Computed values

formula	space group	theory	volume [Å³/atom]	experiment
Mn16TiSi15O48	No. 1	r2SCAN+U	12	-
ZrNi4Ge2	No. 136	r²SCAN	13	-
Ca2LaSnN	No. 123	r²SCAN	24	-
Lu3B5O12	No. 53	HSE	9	-
Ca3AlN3	No. 14	r2SCAN+rVV10	14	-
BiSbTeSe2	No. 160	rev-vdW-DF2	30	-
CuGePSe	No. 29	r2SCAN+rVV10	20	-
InIrO4	No. 13	r²SCAN	12	-
WNi12Ga3	P4/mmm	r²SCAN	11	-
Co6Al19	No. 12	revTPSS	14	-
ScGa7Se20	No. 8	rev-vdW-DF2	25	-
PdCd	No. 221	r²SCAN	17	PdCd (P4/mmm): volume = 16.64 Å³/atom (diffraction)